Ti2W3C2N3 (#187)
functional: DFT-LDA
E_f: -0.80 eV atom⁻¹

TiCu (#11), keeping the TiPt lattice
functional: DFT-LDA
N(E) within ~0.2 eV of EF: 1.291 states/eV per atom
average Fermi velocity: 2.430 10⁵ m/s
near-EF spin polarization: 1.75 %
largest on-site spin moment: 0.106 μB

MgAs4 (#14)
functional: DFT (PBEsol)
bulk modulus B: 49 GPa

KNaPH (P3m1)
functional: MACE-MPA-0 (machine-learned potential)
lowest optical phonon frequency at Γ (imaginary shown as negative): 79.08 1/cm

TaNiCu (P-6m2)
functional: SG4
V/N: 13.0 A^3/atom

HfNb2TaC4 (#47)
functional: DFT (PBEsol)
Debye temperature from elastic constants: 653.4 K

Cs2PtS2 (#71)
functional: DFT-LDA
mh* (harmonic average over directions): 0.900 m_e

In3Ga5Sb8 (#160)
functional: PET-OMAD-S (machine-learned potential)
lowest optical phonon frequency at Γ (imaginary shown as negative): 19.51 1/cm
directionally averaged lattice thermal conductivity κL at 300 K: 8.328 W m-1 K-1
κL perpendicular to c at 300 K: 9.074 W m-1 K-1
c-axis component of the lattice thermal conductivity tensor at 300 K: 6.836 W m-1 K-1
isotopically pure lattice thermal conductivity κ_pure at 300 K, averaged over x, y and z: 8.403 W m-1 K-1

NbTa2Mo5 (#139)
functional: DFT (r2SCAN)
V/N: 16.4 A^3/atom

Cd5Se3Te2 (Immm)
functional: hybrid DFT (HSE06)
theoretical Eg: 0.00 eV
lab value: CdSe0.6Te0.4 (hexagonal, P63mc): band gap = 1.55 eV (film, optical absorption)

ZrTiSnTe6 (P3m1)
functional: rVV10
N(E) within ~0.2 eV of EF: 0.517 states/eV per atom
G_Hill: 12.28 GPa
polycrystalline Young's modulus (Hill): 32.50 GPa
stiffness matrix element C11: 65.45 GPa
stiffness matrix element C12: 22.26 GPa
stiffness matrix element C13: 18.30 GPa

In2GaAl3N6 (#156)
functional: PET-OMat-S (machine-learned potential)
G_Hill: 85.29 GPa
polycrystalline Young's modulus (Hill): 216.5 GPa
stiffness matrix element C11: 272.6 GPa
stiffness matrix element C12: 98.04 GPa
stiffness matrix element C13: 88.23 GPa
stiffness matrix element C33: 314.1 GPa

Y3CuZn2Al3 (#189)
functional: DFT (r2SCAN)
V/N: 19.7 A^3/atom

CsLiTa2O6 (#25)
functional: TASK
theoretical Eg: 3.30 eV

CdSnPSb (I212121)
functional: TPSSh
remark: doubtful: the gap is so narrow that the bands may be crossed or inverted
theoretical direct band gap: 0.110 eV

Rh2PtCuAl4 (#21)
functional: HSE12s
V/N: 13.5 A^3/atom

SrMgCu2 (#160)
functional: DFT (PBEsol)
E_f: 0.00 eV atom⁻¹

La2NiPdMn2Ge4 (C222)
functional: DFT (PBEsol)
bulk modulus B: 107 GPa

anhydrous magnesium sulfate (MgSO4) (#82)
functional: PET-MAD-S 1.6 (machine-learned potential)
V/N: 16.8 A^3/atom
lab value: MgSO4 (Pnma): volume = 11.35 Å³/atom (diffraction)

MgSb2F8 (C2/m)
functional: vdW-DF2
E_f: -2.91 eV atom⁻¹

W2Mo (#65)
functional: AM05
N(E) within ~0.2 eV of EF: 0.490 states/eV per atom

barium dicarbide (BaC2) (#15)
functional: DFT (r2SCAN)
G_Hill: 8.12 GPa
polycrystalline Young's modulus (Hill): 22.84 GPa
νH: 0.407
vL (polycrystal): 3.677 km/s
transverse acoustic velocity vT in polycrystalline form: 1.454 km/s

V6PtNi (#200)
functional: DFT (PBEsol)
νH: 0.298
vL (polycrystal): 6.409 km/s
transverse acoustic velocity vT in polycrystalline form: 3.439 km/s
Debye temperature from elastic constants: 487.8 K

AgAl5 (#123)
functional: DFT (r2SCAN)
V/N: 16.1 A^3/atom

TiIrZnAl (F-43m)
functional: DFT (r2SCAN)
lattice constant a: 6.118 Å
crystallographic density Dx: 9.644 g/cm³
⟨dNN⟩: 2.649 Å

Ti8Al2BiSb (#2)
functional: N12
N(E) within ~0.4 eV of EF: 1.015 states/eV per atom

KInRuH6 (#149)
functional: RPA@r2SCAN
remark: doubtful: it includes the strain energy of another functional's geometry
E_f: -0.09 eV atom⁻¹

BeHg2ZnTe4 (R3m), +1.2% biaxial strain in the (10-10) plane
functional: MACE-MPA-0 (machine-learned potential)
V/N: 31.7 A^3/atom

BaSiO3 (R-3m)
functional: PET-OMat-S (machine-learned potential)
V/N: 12.3 A^3/atom

LaCu2Zn2B (#123)
functional: DFT (r2SCAN)
E_f: -0.12 eV atom⁻¹

CuTaSn (#194)
functional: PET-OMat-S (machine-learned potential)
G_Hill: 36.34 GPa
polycrystalline Young's modulus (Hill): 100.0 GPa
νH: 0.376

Ag2SbS3 (#44)
functional: hybrid DFT (HSE06)
remark: doubtful: it relaxed to a cell whose proportions differ from the given one's by over 8%
theoretical Eg: 0.00 eV